At the DFT (PBEsol) level, MnFeCoPd (space group P4mm) shows an a-axis lattice constant of 2.726 angstrom, a unit-cell parameter c of 6.492 angstrom, a mass per unit volume of 9.502 g/cm^3 and an average nearest-neighbor distance of 2.453 angstrom.
At the DFT-LDA level, Ge₂SiN₄ (space group Pm) (+1% uniaxial strain along [010]) shows a distance from silicon to the furthest atom in its first coordination sphere of 1.783 angstrom and an avg. transverse strain ε_T of -0.208 %.
At the PBE+D3(BJ) level, ordered Hf₀.₅Ti₀.₅S₂ (space group P2/m) shows a minimum first-shell coordination distance d_min of S of 2.433 angstrom and a distance from sulfur to the furthest atom in its first coordination sphere of 2.515 angstrom.
In experiments on unstrained NiAs2O6 (P-31m), the ordered moment is 2.11 μB (for Ni, neutron powder diffraction). At the LDA+U level, NiAs₂O₆ (space group P-31m) (-1% biaxial strain in the (0001) plane) shows a largest local magnetic moment (spin contribution) of 1.816 μ_B.
At the SevenNet-l3i5 (machine-learned potential) level, YScAl2N4 (space group Pmm2) (-3% biaxial strain in the (001) plane) shows an elastic strain energy of 25.37 meV per atom and a mean biaxial stress (tension positive) of -12.82 GPa.
According to DFT (PBEsol), Hf₂ZrTiO₈ (space group Cm) has an average electron effective mass of 1.01 m₀.
According to DFT (PBEsol), Bi₃InO₄Se₂ (space group Amm2) has an a-axis lattice constant of 5.398 angstrom, a lattice constant b of 5.399 angstrom, a unit-cell parameter c of 12.15 angstrom, a mass per unit volume of 9.035 g/cm^3 and an average nearest-neighbor distance of 2.429 angstrom.
Measurements on NaNO2 (Imm2) find a static permittivity of 8 (single crystal, 300 K, largest value). According to DFT (PBEsol), ferroelectric sodium nitrite has a static dielectric constant of 5.0.
According to DFT-LDA, MgNiO₂ (space group R-3m) has a computed electronic band gap of 0.94 eV.
According to DFT-LDA, LiMgC₁₂ (space group P6/mmm) (remark: doubtful: it includes the strain energy of another functional's geometry) has a formation energy per atom of 0.08 eV atom⁻¹.
According to TPSS, Al₃NPAs (space group P3m1) has a computed electronic band gap of 0.00 eV.
At the PET-OMAD-S (machine-learned potential) level, Cs₂AuInBr₆ (space group P4/mmm) shows a lowest ω_opt(Γ) (< 0 if imaginary) of 21.30 cm-1.
According to rev-vdW-DF2, PtP₂SnSe₆ (space group C2) has a reciprocal of the direction-averaged inverse hole effective mass of 1.970 m₀.
According to CHGNet 0.3.0 (machine-learned potential), MnV (space group Pm-3m) has a bulk elastic modulus of 193 GPa.
According to r2SCAN meta-GGA, Fe₇NiB₄ (space group Amm2) (at 10 GPa) has a density of states within about 0.4 eV of the Fermi energy of 0.470 states/eV per atom, a spin polarisation in the vicinity of the Fermi level of -32.70 % and a largest local magnetic moment (spin contribution) of 2.442 μ_B.
According to PBE+D3, a sheet of Cd₂ZnCl₆ (+2.4% biaxial strain in its plane) has a CBM depth below vacuum of 4.13 eV.
At the DFT (PBE) level, Mg₂ZnO₃ (space group P-6m2) (+2.4% uniaxial strain along [1-100]) shows a static dielectric constant of 9.8.
At the DFT (PBE) level, monoclinic Cr₃Se₄ (+1.6% uniaxial strain along [010], other dimensions held) shows an average nearest-neighbor distance of 2.557 angstrom, a minimum first-shell coordination distance d_min of Se of 2.518 angstrom and a distance from selenium to the furthest atom in its first coordination sphere of 2.672 angstrom.
According to MACE-MPA-0 (machine-learned potential), TiSiO4 (space group C2) (+2% biaxial strain in the (010) plane) has a cell volume per atom of 16.5 Å3/atom.
In the lab, LiGaO2 (Pna21) shows an optical gap of 5.6 eV (at an unstated temperature, on a sample made by ion exchange). At the mBJ level, beta-lithium gallate shows a computed electronic band gap of 5.28 eV.
At the PBEsol+SOC level, ordered Sn₀.₃₇₅Ge₀.₃₇₅Si₀.₂₅ (space group P3m1) shows a density of states within about 0.2 eV of the Fermi energy of 0.080 states/eV per atom.
At the DFT-LDA level, ordered Sb₁.₅As₃.₅Ga₂ (space group R3m) (remark: doubtful: the cells may differ in a second way, such as a distortion that only some of them made, so their differences needn't come from the stated change) shows a formation energy per atom of -0.10 eV atom⁻¹.
At the PET-OMAD-S (machine-learned potential) level, SnZnS₂ (space group P4/mmm) shows a cell volume per atom of 18.2 Å3/atom.
According to B3PW91, HfSSe (space group P-3m1) (at 4 GPa) (remark: doubtful: the step to a band edge, which was taken from another method's bands, may not hold here) has a computed electronic band gap of 1.01 eV.
According to PET-OMAD-S (machine-learned potential), YSc2In2N5 (space group R-3m) (-0.8% biaxial strain in the (0001) plane) has a cell volume per atom of 12.2 Å3/atom.
According to DFT (PBE), a sheet of Hf₃VS₈ has a density of states within about 0.2 eV of the Fermi energy of 0.346 states/eV per atom, a spin polarisation in the vicinity of the Fermi level of 98.16 % and a largest local magnetic moment (spin contribution) of 0.990 μ_B.
According to rev-vdW-DF2, CdGe₂ZnSe₄ (space group P4mm) (at 3 GPa) has a cell volume per atom of 22.1 Å3/atom.
At the DFT (PBE) level, MgCdCo₄O₆ (space group P3m1) shows a net magnetic moment μ of 1.00 μB per atom.
At the DFT-LDA level, ordered Al₀.₇₅In₀.₂₅N (space group Pm-3m) (-2% uniaxial strain along [110]) shows a computed electronic band gap of 1.86 eV.
According to LDA (VWN), HfNb2C3 (space group C2/m) (remark: doubtful: it includes the strain energy of another functional's geometry) has a relative energy vs. the C2/m ordering with 44% heteroatomic pairs of 1.583 meV per atom.
In the lab, VO2 (P21/c) at ambient pressure shows an optical gap of 0.6 eV (threshold of d-d transitions, optical absorption). At the DFT-LDA level, VO2 (space group Pmc21) (at 3 GPa) (remark: not the ground state; doubtful: the cells may differ in a second way, such as a distortion that only some of them made, so their differences needn't come from the stated change) shows a computed electronic band gap of 0.00 eV.
At the DFT (PBEsol) level, Lu₂Si₂O₇ (lutetium pyrosilicate) (space group C2/m) (-2.4% uniaxial strain along [100]) shows a distance from oxygen to the furthest atom in its first coordination sphere of 1.644 angstrom and an avg. transverse strain ε_T of 0.872 %.